Simulation summary

LDA predicts that wurtzite LiF [P63mc] has a ΔHf of -3.17 eV atom⁻¹. Measurements on LiF (Fm-3m) find a formation enthalpy of -147.45 kcal/mol (single crystal, 298.15 K).
PET-OMat-S (machine-learned potential) predicts that CeZrNi₄ [F4̄3m] has a ΔHf of -0.35 eV atom⁻¹.
PBE+U predicts that Tl₂In₂V₂O₇ [P3̄m1] has a ΔHf of -1.84 eV atom⁻¹.
PBEsol gives InAlPSb [P3m1] a ΔHf of -0.19 eV atom⁻¹.
SCAN gives InGa₂Al₂Sb₅ [Imm2] (remark: doubtful: it includes the strain energy of another functional's geometry) a ΔHf of -0.17 eV atom⁻¹.
PBE+D3(BJ) gives SnSiSe₄ [P3̄m1] a ΔHf of -0.31 eV atom⁻¹.
PET-OMat-S+D3(BJ) (machine-learned potential) predicts that Lu2S2Se [P-3m1] has a ΔHf of -1.62 eV atom⁻¹.
LDA gives AlMn [P4/mmm] (remark: not the ground state; doubtful: it includes the strain energy of another functional's geometry) a ΔHf of -0.08 eV atom⁻¹. Experiment gives AlMn (phase not stated) a formation enthalpy of -43.4 kJ/mol, or -0.225 eV/atom.
PBEsol gives LaScInN₃ [Imm2] a ΔHf of -1.02 eV atom⁻¹.
PBEsol gives BaC₂ [R3̄m] a ΔHf of 0.19 eV atom⁻¹. Measurements on BaC2 (I4/mmm) find a formation enthalpy of -74.9 kJ/mol, or -0.259 eV/atom (298.15 K).
PBE predicts that SrCaZr₂O₆ [P4/mmm] (remark: doubtful: it includes the strain energy of another functional's geometry) has a ΔHf of -3.20 eV atom⁻¹.
rev-vdW-DF2 gives Sn₂ZrHfO₆ [Pmm2] (remark: doubtful: it includes the strain energy of another functional's geometry) a ΔHf of -2.69 eV atom⁻¹.
r2SCAN gives AgBr [F-43m] a ΔHf of -0.52 eV atom⁻¹. In experiments on AgBr (Fm-3m), the formation enthalpy is -0.52 eV per atom (at 298 K, from a thermochemical table).
rev-vdW-DF2 predicts that PbC11 [P-6m2] has a ΔHf of 2.32 eV atom⁻¹.
r2SCAN predicts that Cs₂Cd₂Cl₃Br₃ [Pmm2] has a ΔHf of -1.69 eV atom⁻¹.
PBE gives ErPrCo₂Si₄ [Immm] a ΔHf of -0.62 eV atom⁻¹.